r2SCAN+SOC gives V2TaSiC4 (P3m1, #156) ((10-10)-plane biaxial strain: -2%) a volume of 11.5 Å³ per atom.
vdW-DF-cx gives ordered Hf0.5Zr1.5Au (P4mm, #99) a volume of 20.4 Å³ per atom.
optPBE-vdW gives In3GaS4Te2 (Cm) a volume of 31.2 Å³ per atom.
PBEsol gives ZnY5 (P4/mmm, #123) a volume of 27.9 Å³ per atom.
HSE06 gives InGe2Sb (I-42d, #122) a volume of 29.2 Å³ per atom.
TM gives CaS2 (Cmcm) a volume of 24.0 Å³ per atom.
HSE06 gives Au2AgZn (P4/mmm) a volume of 16.7 Å³ per atom.
r2SCAN gives SrInGaSe4 (I222) a volume of 28.4 Å³ per atom.
r2SCAN+rVV10 predicts that MoMgSe4 (C2/c, #15) has a volume of 24.5 Å³ per atom.
PET-OMat-S (machine-learned potential) predicts that moissanite-6H (silicon carbide) (external pressure of 7.5 GPa) has a volume of 10.1 Å³ per atom. Experimentally, SiC (6-layer polytype, P63mc) at ambient pressure has a volume of 10.36 Å³/atom (diffraction).
r2SCAN+rVV10 predicts that VNi2PO7 (Cm, #8) has a volume of 10.9 Å³ per atom.
r2SCAN predicts that ordered Cs1.5Na1.5P (R-3m, #166) has a volume of 38.7 Å³ per atom.